Calculations on rock-salt PbTe (space group Fm-3m) with HSE06 yield a computed band gap of 0.8 eV. As measured, it has a band gap of 0.32 eV (298 K).

Calculations on In<sub>2</sub>BP<sub>3</sub> (space group I-4m2, tetragonal) with HSE06@PBE yield a computed band gap of 1.0 eV.

Calculations on antifluorite dilithium sulfide with PBE0 yield a computed band gap of 5.0 eV.

With GLLB-SC, we obtain for magnesium carbodiimide (space group R-3m, rhombohedral) a computed band gap of 6.2 eV.

Calculations on B2AsSb (space group P-4m2) (at 12 GPa) with PBEsol yield a computed band gap of 0.7 eV.

With HSE06+D3(BJ), we obtain for antifluorite disodium selenide (space group Fm-3m, cubic) (uniaxial [001] strain of -3%) a computed band gap of 3.0 eV.

With HSE06, we obtain for Ta<sub>2</sub>NbN<sub>3</sub> (space group R32, rhombohedral) a computed band gap of 0.0 eV.

With r2SCAN, we obtain for MoIr (space group P-3m1, trigonal) a computed band gap of 0.0 eV. When MoIr (Pmma) is measured, the band gap is 0 eV (a metal, no gap).

With PBEsol, we obtain for NbGa<sub>3</sub> (space group I4/mmm, tetragonal) (+1.5% biaxial (001) strain at constant perpendicular cell length) a computed band gap of 0.0 eV.

With r2SCAN, we obtain for LuAuSn (space group F-43m) (remark: doubtful: so small a gap may close between the k-points) a computed band gap of 0.1 eV.

With HSE06, we obtain for MgZn<sub>2</sub>O<sub>3</sub> (space group I4/mmm, tetragonal) a computed band gap of 3.4 eV. In experiments on MgZn2O3 (alloy, P63mc), the band gap is 3.99 eV (film, optical transmission).

With HSE06@PBE, we obtain for rock-salt SrS (space group Fm-3m) (+1.5% biaxial strain in the (001) plane) a computed band gap of 3.5 eV. Measurements on unstrained SrS (Fm-3m) find a band gap of 4.32 eV (an indirect gap, at an unstated temperature).